DFT results

We ran GW (G0W0@HSE06) on Mg8SiGe3 (Pm-3m) and found that its theoretical band gap is 0.53 eV.
When Ta5W4Mo (P4/mmm) is calculated with DFT-r2SCAN, the theoretical band gap is 0.00 eV.
When a (100)-oriented surface of tetragonal FeCuO (P4/nmm) (11.3 Å film) is calculated with DFT-HSE06 (remark: not the ground state), the theoretical band gap is 0.00 eV.
We ran HSEsol on tetragonal BaMg2Si2 (I4/mmm) and found that its theoretical band gap is 0.00 eV.
When a (100)-oriented surface of alpha-cristobalite GeO2 (P41212) (10.0 Å film) is calculated with DFT-HSE06, the theoretical band gap is 5.26 eV. In the lab, bulk GeO2 (rutile, P42/mnm) shows a band gap of 4.68 eV (10 K, optical absorption).
We ran PBEsol+DMFT on monoclinic CoNi4Cu5 (C2/m) and found that its theoretical band gap is 0.00 eV.
When monoclinic Na4GaI5 (C2/m) is calculated with MS1, the theoretical band gap is 3.51 eV.
We ran DFT-PBEsol on tetragonal Mg3MnO4 (I4/mmm) (remark: not the ground state) and found that its theoretical band gap is 0.00 eV.
We ran DFT-PBEsol on hexagonal ZrTiSn (P-62m) and found that its theoretical band gap is 0.00 eV.
We ran DFT-HSE06 on the (010) surface of CoSn4 (Ccce) (23.0 Å film) and found that its theoretical band gap is 0.00 eV.
When a (10-11)-oriented surface of hexagonal Hg (P63/mmc) (10.0 Å film) is calculated with DFT-HSE06, the theoretical band gap is 0.00 eV. Measurements on bulk Hg (solid) find a band gap of 0 eV (a metal, no gap).
When tetragonal Mg2PbSiP4 (I-4) is calculated with DFT-HSE06, the theoretical band gap is 1.64 eV.
When a (001) surface slab of Ba3Ag2Sn2 (about 8 Å thick (on the ordered crystal's own axes), with Pb for the outermost Sn) is calculated with HSEsol, the theoretical band gap is 0.00 eV.
When tetragonal InAs (P42/mnm) is calculated with rSCAN, the theoretical band gap is 0.17 eV. In experiments on InAs (phase not stated), the band gap is 0.36 eV (typical value).
When MoWO6 (P1) is calculated with DFT-PBEsol (remark: doubtful), the theoretical band gap is 1.73 eV.
We ran DFT-HSE06 on a (100)-oriented surface of tetragonal CaFeNiSi2 (I-4m2) (5.8 Å film) and found that its theoretical band gap is 0.00 eV.
We ran HISS+SOC on a (100)-oriented surface of tetragonal Ag2HgGeSe4 (I-42m) (5.9 Å film) and found that its theoretical band gap is 2.25 eV.
When a (100)-oriented surface of tetragonal YTi2Ir2 (I4/mmm) (8.4 Å film) is calculated with DFT-HSE06, the theoretical band gap is 0.00 eV.
We ran DFT-HSE06 on a (11-20) surface slab of BaNiF6 (about 11 Å thick, with Br for the outermost F) (remark: doubtful: the run may have ended in a false, metastable or unconverged electronic or spin state) and found that its theoretical band gap is 0.00 eV.
When a (001)-oriented surface of monoclinic Pt2Pd5 (C2/m) (18.2 Å film) is calculated with WC, the theoretical band gap is 0.00 eV.
We ran DFT-HSE06 on the (100) surface of MgB2S4 (I4/m) (13.5 Å film) and found that its theoretical band gap is 3.27 eV.
We ran DFT-r2SCAN on a (110)-oriented surface of orthorhombic W2PtPd3 (Pmm2) (4.5 Å film) and found that its theoretical band gap is 0.00 eV.
When a 2D sheet of monoclinic CaTlI3 (P21/m) (4 layers) is calculated with HISS+SOC, the theoretical band gap is 3.81 eV.
When a (100)-oriented surface of tetragonal FePtCu2 (I-4m2) (3.7 Å film) is calculated with DFT-HSE06, the theoretical band gap is 0.00 eV.
We ran HSEsol+SOC on a sheet of InGa2Te3 (Cm) (1 layer) and found that its theoretical band gap is 1.97 eV.
We ran DFT-HSE06 on a (110)-oriented surface of cubic LaNiBi (F-43m) (9.4 Å film) and found that its theoretical band gap is 0.68 eV.
We ran SG4 on a (010)-oriented surface of monoclinic Cs2BaI4 (C2/m) (5.1 Å film) and found that its theoretical band gap is 4.11 eV.
When YFeF6 (Fm-3m) is calculated with HISS, the theoretical band gap is 6.57 eV.
We ran DFT-PBEsol on a (101)-oriented surface of tetragonal Sr2YCu3O6 (P4/mmm) (10.7 Å film) and found that its theoretical band gap is 0.00 eV.
We ran DFT-PBEsol on a (110)-oriented surface of tetragonal BaMg3La2 (P4/mmm) (11.3 Å film) and found that its theoretical band gap is 0.00 eV.
When a (11-20)-oriented surface of rhombohedral PdCu (R-3m) (9.4 Å film) is calculated with DFT-HSE06, the theoretical band gap is 0.00 eV. Experiment gives bulk PdCu (Pm-3m) a band gap of 0 eV (metallic, no gap).
When NiPtSi2 (Pmn21) is calculated with DFT-r2SCAN, the theoretical band gap is 0.00 eV.